We ran r2SCAN meta-GGA on a nanosheet of Hf2SSe3 and found that its electron affinity is 5.0 eV.
When HfZrIr6B (F-43m) (+3% biaxial strain in the (001) plane) is calculated with r2SCAN meta-GGA, the density is 17.52 g/cm³, the mean distance to the nearest neighbour is 2.266 Å, the shortest distance from Hf to its first shell of neighbours is 2.862 Å, the longest distance from Hf to its first shell of neighbours is 2.939 Å and the strain normal to the (001) plane is -2.425 %.
We ran HSE06 hybrid DFT on CdHfN2 (P3m1) (at the lattice parameters of ZnHfN2) and found that its calculated smallest direct gap is 2.966 eV, its elastic constant C11 is 461.5 GPa, its elastic constant C12 is 196.3 GPa, its elastic constant C13 is 218.9 GPa, its elastic constant C33 is 489.2 GPa and its elastic constant C44 is -71.17 GPa.
We ran HSE06+D3(BJ) on C2H9N11O8 (C2/c) (at 1.5 GPa) and found that its calculated band gap is 4.5 eV.
When SnSiTe3 (P-31m) (ε_biax = +1.5% in the (0001) plane, all other strains zero) is calculated with rev-vdW-DF2, the density of states within about 0.2 eV of the Fermi level is 0.455 states/eV per atom, the energy relative to the unstrained cell is 3.232 meV/atom and the mean in-plane stress, positive in tension is 1.104 GPa.
When PtAu4Li4 (I4/mmm) is calculated with r2SCAN meta-GGA, the density of states within about 0.2 eV of the Fermi level is 0.231 states/eV per atom.
When TaZnGa2 (P4/mmm) (at the lattice parameters of TaZnAl2) is calculated with r2SCAN meta-GGA, the density of states within about 0.2 eV of the Fermi level is 0.462 states/eV per atom.
When Cd3Be2STe4 (Cm) is calculated with r²SCAN+D3(BJ), the mean electron mass is 0.17 m_e.
We ran DFT-LDA on Mn3Si (P63/mmc) (at the lattice parameters of Mn3Ge) and found that its calculated band gap is 0.0 eV. Measurements on unstrained Mn3Si (Fm-3m) find a band gap of 0 eV (a metal, no gap).
When TiMnAg6 (P4/mmm) is calculated with r2SCAN meta-GGA, the density is 8.976 g/cm³, the mean distance to the nearest neighbour is 2.897 Å, the lattice constant a is 4.104 Å, the lattice constant c is 8.236 Å and the mean distance from the Ag site to its 12 nearest neighbours is 2.905 Å.
We ran PET-MAD-S 1.6 (machine-learned potential) on CaHgGe (P4/nmm) (remark: without LO-TO splitting) and found that its top optical phonon is 186 cm-1.
We ran r²SCAN+D3(BJ) on C2H6N4Se2 (P21/c) (+0.5% biaxial strain in the (001) plane) and found that its hole mass (harmonic mean over directions) is 1.403 m_e.
When ScAlPAs (I41md) is calculated with r2SCAN meta-GGA, the calculated band gap is 0.0 eV.
We ran GAM on C7H10Se5 (P1) (remark: doubtful) and found that its mean electron mass is 3.85 m_e.
We ran HSE06+D3(BJ) on C7F9N (Fdd2) and found that its calculated smallest direct gap is 5.802 eV.
We ran HISS on NbCrPt6 (P-6m2) and found that its volume is 15 Å³/atom.
When HfZr4Zn5 (P4/mmm) is calculated with vdW-DF, the density of states within about 0.2 eV of the Fermi level is 0.299 states/eV per atom.
When C16H30Si2 (P-1) (at 1.5 GPa) is calculated with rVV10 (remark: doubtful: the cell isn't fully relaxed), the mean electron mass is 3.94 m_e.
We ran rev-vdW-DF2 on C6H14N8NiO2 (P21/c) (8 GPa) and found that its volume is 7 Å³/atom. As measured, C6H14N8NiO2 (P21/c) at ambient pressure has a volume of 8.97 Å³/atom (100 K, diffraction).
When Mg6SnSiNF (F-43m) is calculated with PET-MAD-S 1.6 (machine-learned potential), the shear modulus (Hill average) is 43.52 GPa, the Young's modulus (Hill average) is 108.4 GPa, the elastic constant C11 is 131.6 GPa, the elastic constant C12 is 40.52 GPa, the elastic constant C44 is 42.22 GPa and the Poisson's ratio (Hill average) is 0.245.
We ran PET-OMat-S (machine-learned potential) on TiZr3Rh4 (Pmmm) and found that its bulk modulus is 161 GPa.
When Cd2Al2SiGeO8F2 (C2) (uniaxial strain ∥ [010]: -2.4%) is calculated with DSH, the calculated smallest direct gap is 6.321 eV.
When TiMnIrGe (F-43m) is calculated with DFT (PBEsol), the volume is 13 Å³/atom.
We ran optPBE-vdW on AgCuHgSiSe4 (I-4) and found that its energy of formation is -0.2 eV/atom.
We ran HSE06 hybrid DFT on Nb5Si3 (I4/mcm) (uniaxial strain ∥ [100]: +3%) and found that its volume is 16 Å³/atom. When unstrained Nb5Si3 (I4/mcm) is measured, the volume is 16.03 Å³/atom (diffraction).
When Nb2RhCu3Al2 (P3m1) is calculated with DFT-LDA, the density of states within about 0.2 eV of the Fermi level is 0.468 states/eV per atom.
We ran r2SCAN meta-GGA on Au2SiSe3 (Cmc21) and found that its volume is 27 Å³/atom.
When NaGaTe2 (P-4m2) is calculated with HSE06+BSE, the median energy of the optical transitions is 4.049 eV.
We ran EAM (force field) on fluorite-type PtAl2 (Fm-3m) (+2% uniaxial strain along [111]) and found that its energy relative to the unstrained cell is -1.693 meV/atom and its uniaxial stress, positive in tension is -1.706 GPa.
We ran rev-vdW-DF2 on MgSn5O6 (P4mm) (6 GPa) and found that its lattice constant a is 3.815 Å, its lattice constant c is 12.73 Å, its density is 6.396 g/cm³, its mean distance to the nearest neighbour is 2.154 Å, its shortest distance from Sn to its first shell of neighbours is 2.208 Å and its longest distance from Sn to its first shell of neighbours is 2.240 Å.
When Tb2O3 (P-3m1) (-1% (0001) biaxial strain) is calculated with HSE06 hybrid DFT (remark: doubtful), the calculated band gap is 4.5 eV. Measurements on unstrained Tb2O3 (Ia-3) find a band gap of 3.8 eV (optical edge).
When Mn2FeGa3 (P4/mmm) is calculated with MS-PBEl (remark: doubtful: it includes the strain energy of another functional's geometry), the energy of formation is -0.2 eV/atom.